Simulation summary

Within r²SCAN, LaOsAl4 in Pmma (+2.4% biaxial strain in the (010) plane, other dimensions held) is found to have an electronic density of states near the Fermi level (within about 0.4 eV) of 0.389 states/eV per atom and a mean biaxial stress (tension positive) of 4.253 GPa.
Within HSE06, YCo2B2 in I4/mmm is found to have an electronic density of states near the Fermi level (within about 0.2 eV) of 0.239 states/eV per atom.
Ba₂Sr₂Zn in I4/mmm, #139 (+1.5% uniaxial strain along [100]) was studied in r²SCAN, where its cell length c equals 27.59 Å, its mass density equals 3.485 g/cm^3, its mean nearest-neighbour (NN) spacing equals 3.796 Å, its shortest Zn nearest-neighbour distance equals 3.535 Å, its d_max from Zn to its first coordination shell equals 3.535 Å and its avg. transverse strain ε_T equals -0.411 %.
W₄AuGeC₂ in P6̄m2, #187 (on the lattice of Cr4AuGeC2) was studied in rMS-RPBEl, where its electronic density of states near the Fermi level (within about 0.2 eV) equals 0.552 states/eV per atom.
HfMoSe4 in Cm was studied in r2SCAN+D3(BJ), where its electronic density of states near the Fermi level (within about 0.2 eV) equals 0.524 states/eV per atom.
Sc₅SiTe₄ in I4/m, #87 (+3% biaxial strain in the (001) plane) was studied in HSE06, where its electronic density of states near the Fermi level (within about 0.2 eV) equals 0.517 states/eV per atom, its strain energy equals 16.91 meV atom⁻¹ and its mean biaxial stress (tension positive) equals 3.371 GPa.
MgMoMn2B4 in Pmmm was studied in OFR2, where its E_form equals -0.31 eV atom⁻¹.
Within LDA, polar orthorhombic zirconium(IV) oxide is found to have a V/N of 11.0 Å3/atom. When it is measured, the volume is 11.28 Å³/atom (diffraction).
SrCaPb2Te4 in Cmmm was studied in r²SCAN, where its calculated band-gap energy equals 1.40 eV.
Within rev-vdW-DF2, C₂HgN₂O₂ in Cmce, #64 is found to have a V/N of 15.5 Å3/atom.
Fe3N in P-6m2 was studied in LDA (remark: doubtful: it includes the strain energy of another functional's geometry), where its E_form equals -0.25 eV atom⁻¹.
Sc₇Ni₂Te₂ in Imm2, #44 (+3% uniaxial strain along [100]) was studied in r2SCAN+rVV10, where its electronic density of states near the Fermi level (within about 0.4 eV) equals 0.863 states/eV per atom, its strain energy equals 5.625 meV atom⁻¹ and its stress along the uniaxial loading direction (positive for tension) equals 2.646 GPa.